r²SCAN+rVV10 gives Sr₆Sb₂AsSe (P2₁/c, monoclinic) a volume of 36.7 Å³ per atom.

r²SCAN gives TlNp₂F₈ (thallium neptunium fluoride) (C2/m, monoclinic) a volume of 15.9 Å³ per atom.

r²SCAN+rVV10 predicts that TiSeS (R3m, rhombohedral) has a volume of 21.3 Å³ per atom.

r²SCAN predicts that antiperovskite Na₃OI has a volume of 20.3 Å³ per atom.

r²SCAN+rVV10 predicts that LiPbSmCl₆ (lithium lead samarium chloride) (P3̄1c, trigonal) has a volume of 27.0 Å³ per atom.

r²SCAN+U gives HgUBr₆ (mercury uranium bromide) (P1̄, triclinic) a volume of 34.0 Å³ per atom.

r²SCAN gives intermetallic YZrGa (P4/nmm, tetragonal) a volume of 23.8 Å³ per atom.

r²SCAN predicts that NaLuZn₂F₈ (sodium lutetium zinc fluoride) (I422, tetragonal) has a volume of 12.0 Å³ per atom.

r²SCAN+rVV10 gives CoS₆F₂ (P1̄, triclinic) a volume of 17.9 Å³ per atom.

r²SCAN predicts that K₂BiIO₆ (Fm3̄m, cubic) has a volume of 14.7 Å³ per atom.

r²SCAN+rVV10 gives Rb₂Cu₂NpTe₄ (rubidium copper neptunium telluride) (C2/m, monoclinic) a volume of 31.1 Å³ per atom.

r²SCAN+rVV10 predicts that La₆CrGe₂Se₁₄ (P1, triclinic) has a volume of 26.4 Å³ per atom.

r²SCAN predicts that Y2MgAu (P4/mmm) has a volume of 25.1 Å³ per atom.

r²SCAN gives Rb₂CaHgF₆ (rubidium calcium mercury fluoride) (Fm3̄m, cubic) a volume of 18.2 Å³ per atom.

r²SCAN predicts that RbSrRhF₆ (rubidium strontium rhodium fluoride) (Imma, orthorhombic) has a volume of 16.9 Å³ per atom.

r²SCAN+U predicts that LaNi₂O₄ (lanthanum nickel oxide) (C2/c, monoclinic) has a volume of 12.0 Å³ per atom.

r²SCAN+U predicts that Fr₂NaVF₆ (francium sodium vanadium fluoride) (C2/m, monoclinic) has a volume of 18.0 Å³ per atom.

r²SCAN predicts that intermetallic La₃Au₉Ga₂ (Immm, orthorhombic) has a volume of 21.6 Å³ per atom.

r²SCAN+rVV10 gives CaEuAu₂Sb₂ (calcium europium gold antimonide) (P3m1, trigonal) a volume of 25.4 Å³ per atom.

In the lab, CaB3H5O8 (P21) shows a volume of 8.30 Å³/atom (diffraction). r²SCAN gives CaB3O4(OH)3·H2O (P21/c) a volume of 8.2 Å³ per atom.

r²SCAN predicts that Ag₅Se (silver selenide) (P6̄2m, hexagonal) has a volume of 18.1 Å³ per atom.

r²SCAN+U predicts that Tl₂HgPuCl₆ (thallium mercury plutonium chloride) (R3, rhombohedral) has a volume of 37.8 Å³ per atom.

r²SCAN predicts that Sr3Pt5In6 (Pmmn) has a volume of 22.5 Å³ per atom.

r²SCAN predicts that PdGaCrO₆ (palladium gallium chromium oxide) (P4₂nm, tetragonal) has a volume of 9.9 Å³ per atom.

r²SCAN+U+rVV10 gives Tl₂NiMn₂O₆ (thallium nickel manganese oxide) (R3̄, rhombohedral) a volume of 14.6 Å³ per atom.

r²SCAN gives LiGa₂NbO₆ (lithium gallium niobium oxide) (C2/c, monoclinic) a volume of 11.3 Å³ per atom.

r²SCAN gives FeRh6Pt2 (P42/mnm) a volume of 14.0 Å³ per atom.

r²SCAN predicts that Fe4Ni15Si (P4/mmm) has a volume of 10.8 Å³ per atom.

r²SCAN+rVV10 predicts that Cs3Sm2HoTe6 (C2/m) has a volume of 39.5 Å³ per atom.

r²SCAN+rVV10 predicts that TmTe₂ (thulium telluride) (P4/nmm, tetragonal) has a volume of 28.0 Å³ per atom.

r²SCAN gives MoNiPd (Imm2) a volume of 13.5 Å³ per atom.

r²SCAN gives FrPO2N2H4 (P43212) a volume of 12.7 Å³ per atom.